{"compound": "LiOH·2H2O", "space_group": "Pm", "method": "r²SCAN+rVV10", "theoretical least direct gap [eV]": 5.34}
{"compound": "NaCl-type AgI", "measured": "AgI (P63mc): band gap 2.8 eV; AgI (phase not stated): density 5.68 g/cm³ (298 K)", "method": "HSEsol", "theoretical least direct gap [eV]": 3.48, "density [g/cm³]": 7.10, "energy above competing phases [meV/atom]": 62}
{"compound": "trigonal SrMnO₂", "space_group": "P3₁21", "method": "r²SCAN+U", "theoretical least direct gap [eV]": 2.08}
{"compound": "CuFeCr4S8", "space_group": "F-43m", "method": "r2SCAN", "theoretical least direct gap [eV]": 0.63}
{"compound": "monoclinic CsAlTiO₄", "space_group": "C2/m", "method": "r²SCAN+rVV10", "theoretical least direct gap [eV]": 4.66}
{"compound": "cubic La₃Cu₃Sb₄", "space_group": "I4̄3d", "method": "HSE06", "theoretical least direct gap [eV]": 0.57}
{"compound": "orthorhombic CuBr", "space_group": "Cmcm", "measured": "CuBr (zinc blende, F-43m): band gap 3.05 eV (298 K)", "method": "HSE06", "theoretical least direct gap [eV]": 1.82}
{"compound": "rhombohedral Rb₄I₃Br", "space_group": "R3̄m", "method": "HSE06", "theoretical least direct gap [eV]": 4.89}